FeRu2(CO)6Cl6·3H2O (P-1): calculated and measured properties

### Volume
| source | value | notes |
|---|---|---|
| rVV10 | 15.76 Å³/atom | calculated |
| r²SCAN+rVV10 | 15.41 Å³/atom | calculated |
| r²SCAN+U+rVV10 | 15.47 Å³/atom | calculated |
| expt. | 16.04 Å³/atom | 120 K, diffraction |